Simulation summary

Au2Al3Zn in Pn-3m, No. 224 by MACE-MPA-0 (machine-learned potential) -> shear modulus (Hill average) 29.84 GPa, Young's modulus (Hill average) 81.00 GPa, elastic constant C11 122.0 GPa, elastic constant C12 80.64 GPa, elastic constant C44 38.19 GPa, Poisson's ratio (Hill average) 0.357
Ba2Li2HfS5 in C2/m, No. 12 by DFT-PBEsol -> computed band gap 0.94 eV
LuAgS2 in I41md, No. 109 by DFT-PBEsol -> formation energy -1.28 eV/atom
TlSiTe3 in C2/m, No. 12 by rev-vdW-DF2 -> volume 31.9 Å³/atom
Au2GaPb2 in Cmc21, -1.5% uniaxial strain along [100] by DFT-r2SCAN -> computed band gap 0.00 eV
CrFe2Ru in I4/mmm, No. 139 by vdW-DF (remark: doubtful: it includes the strain energy of another functional's geometry) -> formation energy 0.19 eV/atom
Lu4FeZn3 in P4/mmm, No. 123, constrained to the Sc4FeZn3 lattice by DFT-PBEsol -> density of states within about 0.2 eV of the Fermi level 0.758 states/eV per atom, shear modulus (Hill average) 49.05 GPa, Young's modulus (Hill average) 130.6 GPa, elastic constant C11 176.3 GPa, elastic constant C12 100.9 GPa, elastic constant C13 112.1 GPa
Mg5Zr3 in I4/mmm, No. 139, ε_biax = -4.5% in the (001) plane by DFT-r2SCAN -> strain normal to the (001) plane 4.785 %
Bi3SbTe6 in R3m, No. 160, constrained to the Bi3AsTe6 lattice by rev-vdW-DF2 -> computed smallest direct gap 0.159 eV
PdAu2 in Cmcm, No. 63 by DFT-r2SCAN -> formation energy -0.10 eV/atom
K2N2Cl in C2/m, No. 12 by v2-sregTM -> computed band gap 0.00 eV
MoPtSe3Te in Cm by r2SCAN+D3(BJ) -> volume 22.3 Å³/atom
Y4Ag3Zn in P4/mmm, No. 123, ε_biax = +1% in the (001) plane by DFT-r2SCAN -> volume 23.7 Å³/atom
8H-zinc sulfide by DFT-r2SCAN -> volume 19.6 Å³/atom [measured: volume = 19.71 Å³/atom (8-layer polytype, diffraction)]
Sc3O in R-3c, No. 167 by HSEsol -> computed band gap 0.00 eV
LaAu2ScO4 in C2/m, No. 12 by SevenNet-l3i5 (machine-learned potential) -> volume 16.9 Å³/atom